DFT-PBEsol predicts that Sr2OCl2 (space group Cmmm) has a formation energy of -2.52 eV per atom.
DFT-PBE gives Sc3InAl2N6 (space group Cm) (remark: doubtful: it includes the strain energy of another functional's geometry) a formation energy of -1.20 eV per atom.
DFT-PBE predicts that Pb2FeTaO6 (space group P4/mmm) has a formation energy of -1.77 eV per atom.
DFT-PBE gives TaCoCr (space group P3m1) a volume of 14.0 Å³ per atom.
As measured, HAlO2 (Pmn21) has a shear modulus of 145.2 GPa (single crystal, Brillouin scattering), a longitudinal speed of sound of 10.04 km/s (single crystal, 295 K, Brillouin scattering) and a transverse speed of sound of 6.41 km/s (single crystal, 295 K, Brillouin scattering). r2SCAN+D4+SOC gives HAlO2 (space group Pmn21) a shear modulus (Hill average) of 151.9 GPa, a Young's modulus (Hill average) of 355.1 GPa, a Poisson's ratio (Hill average) of 0.169, a longitudinal speed of sound in a polycrystal of 10.35 km/s and a transverse speed of sound in a polycrystal of 6.531 km/s.
MACE-MPA-0 (machine-learned potential) predicts that Ga2AsSb (space group P3m1) has a formation energy of -0.23 eV per atom.
HSE06@PBE predicts that KPt2S3 (space group R-3m) has a computed smallest direct gap of 2.127 eV.
PBE+D3(BJ) predicts that BiTaTe4 (space group Pmn21) has a longest distance from Te to its first shell of neighbours of 3.115 Å.